DFT results

crystal & symmetry & case & functional & remark & result & experiment \\
\hline
orthorhombic GeSnO$_{3}$ & Amm2 & - & DFT (PBE) & - & conduction-band effective mass 0.36 m0 & - \\
orthorhombic ScBN$_{2}$ & Pmm2 & - & r2SCAN+rVV10 & - & atomic volume 10.3 Å3/atom & - \\
cubic iron nitride Fe$_{4}$N & Pm$\bar{3}$m & under uniaxial strain of +1% in the [001] direction & DFT (PBE) & - & magnetic moment 2.04 μB per atom & unstrained Fe4N (cubic, Pm-3m): saturation moment per atom 1.78 μB (low temperature) \\
AsI3 & R-3 & at 1 GPa & rev-vdW-DF2 & - & computed minimum direct energy gap 1.874 eV & - \\
WPI & - & 2D form, biaxial strain ε$_{∥}$ = -1.5% & r2SCAN meta-GGA & - & ΔE vs. the undeformed cell 5.538 meV per atom; mean normal membrane stress (tension positive) -1.768 N/m & - \\
wurtzite CdTe & P63mc & +1% uniaxial strain along [1-100] & DFT-LDA & - & hole conductivity effective mass (directional harmonic mean) 0.152 m0; ΔE vs. the undeformed cell 0.440 meV per atom; σ$_{uniaxial}$ (tensile > 0) 0.427 GPa & unstrained CdTe (zincblende, F-43m): hole mass 0.66 m_e (77 K) \\
monoclinic aluminum tantalum niobium oxide Al$_{2}$TaNbO$_{8}$ & Cm & under biaxial strain of +1.2% in the (010) plane & HSE06@PBE & - & computed bandgap 5.70 eV & - \\
hexagonal ordered In$_{0.5}$Ga$_{0.5}$Te & P$\bar{6}$m2 & under biaxial strain of +1.6% in the (0001) plane & r2SCANh & - & computed bandgap 0.74 eV & - \\
Ge & - & - & GFN1-xTB (tight binding) & - & atomic volume 24.4 Å3/atom & volume 22.63 Å³/atom (298 K, diffraction) \\
monoclinic TaTiRe$_{2}$ intermetallic & P2/m & - & DFT (PBE) & - & lattice parameter a 2.783 Å; b-axis length 4.379 Å; c lattice constant 5.247 Å; mass per unit volume 15.79 g/cc; mean nearest-neighbour (NN) spacing 2.690 Å; lattice angle β of the conventional cell 98.74 ° & - \\
trigonal B$_{3}$Al$_{3}$N$_{5}$P & P3m1 & - & DFT-LDA & - & computed bandgap 0.00 eV & - \\
natisite-type Li$_{2}$TiSiO$_{5}$ & - & under biaxial strain of +0.75% in the (001) plane & PET-OMat-S (machine-learned potential) & - & ΔE vs. the undeformed cell 0.721 meV per atom; average in-plane stress (σ$_{xx}$ + σ$_{yy}$)/2 (tensile > 0) 1.500 GPa & - \\
orthorhombic barium lead titanium oxide BaPbTi$_{2}$O$_{6}$ & Pmm2 & under biaxial strain of +1.5% in the (001) plane & DFT (PBE) & doubtful & conduction-band effective mass 0.70 m0 & - \\
HfNbCN & P4/mmm & - & DFT (PBEsol) & - & near-Fermi-level density of states (DOS, window half-width ≈ 0.2 eV) 0.350 states/eV per atom; Fermi velocity averaged over the Fermi surface 8.006 10⁵ m/s; shear modulus (VRH average) 193.0 GPa; Young's modulus (Voigt–Reuss–Hill average) 477.4 GPa; c$_{11}$ 570.6 GPa; c$_{12}$ 236.6 GPa & - \\
hexagonal TlGaSeTe & P$\bar{6}$m2 & - & PBE+D3(BJ) & - & lattice parameter a 4.097 Å; c lattice constant 16.41 Å; mass per unit volume 6.693 g/cc; mean nearest-neighbour (NN) spacing 2.687 Å; minimum first-shell coordination distance d$_{min}$ of Se 2.575 Å; first-shell Se bond distance (max.) 2.575 Å & - \\
hexagonal MgFBr & P6$_{3}$/mmc & under uniaxial strain of -1.2% in the [1$\bar{1}$00] direction & DFT (PBEsol) & - & atomic volume 23.0 Å3/atom & - \\
fcc Ca & Fm$\bar{3}$m & under uniaxial strain of -3% in the [001] direction & r2SCAN meta-GGA & - & near-Fermi-level density of states (DOS, window half-width ≈ 0.2 eV) 1.191 states/eV per atom; ΔE vs. the undeformed cell 0.773 meV per atom; σ$_{uniaxial}$ (tensile > 0) -0.193 GPa & - \\
AgVO3 & Fd-3m & on the lattice of AgTaO3 & HSE06 hybrid DFT & - & computed minimum direct energy gap 2.104 eV & - \\
Co2RuSi & Fm-3m & - & DFT-LDA & doubtful & lowest optical phonon frequency at Γ (imaginary shown as negative) 78.53 1/cm & - \\
tetragonal Tl$_{2}$Ge$_{2}$Cl$_{3}$Br$_{3}$ & P$\bar{4}$m2 & P = 0.5 GPa & PET-OMat-S (machine-learned potential) & - & atomic volume 31.1 Å3/atom & - \\
hexagonal aluminum indium gallium oxide AlIn$_{2}$GaO$_{6}$ & P$\bar{6}$m2 & - & HSE06 hybrid DFT & - & computed minimum direct energy gap 3.553 eV & - \\
cubic ordered Sc$_{0.75}$In$_{0.25}$N & Pm$\bar{3}$m & - & DFT (PBE) & - & lattice parameter a 4.572 Å; mass per unit volume 5.313 g/cc; mean nearest-neighbour (NN) spacing 2.286 Å; minimum first-shell coordination distance d$_{min}$ of Sc 2.286 Å; first-shell Sc bond distance (max.) 2.286 Å & - \\
monoclinic ordered Hf$_{0.4}$Zr$_{0.6}$O$_{2}$ & C2/m & shear strain of +1.5% between the [001] and [010] directions & SevenNet-0 (machine-learned potential) & - & ΔE vs. the undeformed cell 0.521 meV per atom; shear stress σ$_{s}$ 0.996 GPa & - \\
rhombohedral NaAgClBr & R3m & - & PET-MAD-S 1.6 (machine-learned potential) & without LO-TO splitting & highest-frequency Γ mode without LO–TO splitting 176 1/cm & - \\